Computed values

GFN1-xTB (tight binding) predicts that Si11GeN16 (P1) (-2% uniaxial strain along [001]) has a ΔE vs. the undeformed cell of 3.386 meV per atom and a stress along the uniaxial loading direction (positive for tension) of -4.666 GPa. DFT-LDA gives trigonal Ge1 Se4 Sn1 (P-3m1) a mean atomic volume of 23 Å³/atom. MACE-MPA-0 (machine-learned potential) gives monoclinic sodium manganese dioxide (remark: not the ground state) a mean atomic volume of 11 Å³/atom. Experiment gives NaMnO2 (C2/m) a volume of 10.70 Å³/atom (diffraction). DFT (PBEsol) gives rhombohedral Co3 Ge2 Se2 (R-3m) (-1.2% uniaxial strain along [0001]) a D(E) averaged from about 0.2 eV below to about 0.2 eV above E_F of 0.659 states/eV per atom, a ΔE vs. the undeformed cell of 1.208 meV per atom and a stress along the uniaxial loading direction (positive for tension) of -2.315 GPa. HSE06@PBE gives A-type yttrium oxide (+3% shear strain between [11-20] and [0001]) a computed minimum direct energy gap of 6.334 eV. In experiments on unstrained Y2O3 (bixbyite, Ia-3), the band gap is 5.5 eV. DFT (PBE) predicts that HfZr5N6 (C2/m) (+0.5% uniaxial strain along [001]) has a mean atomic volume of 12 Å³/atom. r2SCAN meta-GGA predicts that Ga2B2N3As (P-6m2) has an electron effective mass m* of 0.21 m0. PET-OMat-S (machine-learned potential) predicts that ThRh2 (P63/mmc) (at 6 GPa) has a mean atomic volume of 19 Å³/atom. Experiment gives ThRh2 (P63/mmc) at ambient pressure a volume of 18.09 Å³/atom (diffraction). BLYP gives TeSe (P4/mmm) a computed E_gap of 0.0 eV. Experiment gives Se0.5Te0.5 (alloy, P3121) an optical gap of 0.75 eV (approximate, nominal composition, optical absorption). DFT (PBE) predicts that hexagonal Co6 Mo1 W1 (P-6m2) (+0.8% biaxial strain in the (11-20) plane) has an a-axis length of 5.126 Å, a c-axis length of 4.120 Å, a mass per unit volume of 11.29 g/cm3, a mean nearest-neighbour distance of 2.493 Å, a minimum first-shell distance around Co of 2.465 Å and a distance from Co to its farthest first-shell neighbor of 2.641 Å. r2SCAN meta-GGA gives a freestanding sheet of indium monoselenide (+2% biaxial strain in its plane) a computed E_gap of 2.0 eV. DFT (PBE) predicts that orthorhombic Ir3 Pt1 (Cmmm) (+1.6% uniaxial strain along [100]) has an a-axis length of 5.585 Å, a lattice constant b of 7.736 Å, a c-axis length of 2.757 Å, a mass per unit volume of 21.52 g/cm3, a mean nearest-neighbour distance of 2.755 Å and a minimum first-shell distance around Ir of 2.755 Å. PET-OMat-S (machine-learned potential) gives tetragonal cadmium chloride (P4₂/mnm) a mean atomic volume of 27 Å³/atom. In experiments on CdCl2 (R-3m), the volume is 24.94 Å³/atom (diffraction). DFT (PBEsol) predicts that trigonal Al1 Ga1 N2 (P3m1) (on the lattice of InAlN2) has a computed E_gap of 1.6 eV. SevenNet-l3i5 (machine-learned potential) gives Hf2Cd (I4/mmm) (remark: without LO-TO splitting) a top zone-centre optical mode of 135 cm-1. PET-OMat-S (machine-learned potential) gives tetragonal Ga2 P3 Tl1 (I-4m2) (remark: without LO-TO splitting) a top zone-centre optical mode of 336 cm-1. revTPSS gives KCaCO3F (P-6m2) (+1% biaxial strain in the (0001) plane) a computed E_gap of 4.8 eV. GFN1-xTB (tight binding) gives Ga2AlP3 (I-4m2) (-0.75% biaxial strain in the (001) plane) a mean atomic volume of 22 Å³/atom. GFN1-xTB (tight binding) predicts that monoclinic Hf1 N8 Si5 (Pm) (remark: doubtful) has an electron effective mass m* of 6.02 m0. HSE06@PBE gives a freestanding sheet of Al2 Ga1 In3 Se6 (+2.25% uniaxial strain along a shortest lattice vector, other dimensions held) (remark: doubtful) an ionisation energy of 6.5 eV. DFT-LDA gives cubic titanium phosphide (Fm-3m) a C44 of 61.65 GPa, a Voigt-Reuss-Hill Poisson ratio ν_VRH of 0.247, a longitudinal wave speed c_L in a polycrystal of 7.877 km s⁻¹, a v_t (polycrystal) of 4.563 km s⁻¹ and an elastic Debye temperature θ_D of 615.9 K. GW (G₀W₀@PBE) gives trigonal Cd1 S1 Se2 Zn2 (P3m1) a computed minimum direct energy gap of 1.946 eV. GFN1-xTB (tight binding) predicts that rock salt vanadium nitride has a longitudinal wave speed c_L in a polycrystal of 5.836 km s⁻¹, a v_t (polycrystal) of 2.682 km s⁻¹ and an elastic Debye temperature θ_D of 443.9 K. Measurements on it find a Debye temperature of 420 K (calorimetric). DFT (PBE) gives Ba2BiNbO6 (P4/mmm) a mean atomic volume of 16 Å³/atom. DFT (PBEsol) predicts that Sc3C2Br (P-3m1) has a compression modulus of 107 GPa. DFT (PBEsol) predicts that cubic cesium hexafluorosilicate (Fm-3m) (at 5 GPa) has a mean atomic volume of 16 Å³/atom. Experiment gives Cs2SiF6 (Fm-3m) at ambient pressure a volume of 19.52 Å³/atom (diffraction). HSE06 hybrid DFT predicts that cubic Ni1 P1 Sc1 (F-43m) has a computed E_gap of 0.9 eV. optB88-vdW predicts that cubic titanium (Fm-3m) has a mean atomic volume of 17 Å³/atom. Measurements on Ti (P63/mmc) find a volume of 17.66 Å³/atom (diffraction). r2SCAN meta-GGA predicts that rhombohedral Ag1 Li1 O1 (R3m) has a D(E) averaged from about 0.4 eV below to about 0.4 eV above E_F of 0.435 states/eV per atom. MS2 gives orthorhombic Pt3 S4 Sn1 (Pmmm) (remark: doubtful: it includes the strain energy of another functional's geometry) a formation enthalpy of -0.2 eV per atom. PW91 predicts that SrCaF4 (R-3m) (remark: doubtful: it includes the strain energy of another functional's geometry) has a formation enthalpy of -4.0 eV per atom. PBEsol+D3(BJ) gives rhombohedral antimony (remark: doubtful) a D(E) averaged from about 0.2 eV below to about 0.2 eV above E_F of 0.110 states/eV per atom and a structural energy difference relative to the Pm-3m form of -34.11 meV per atom.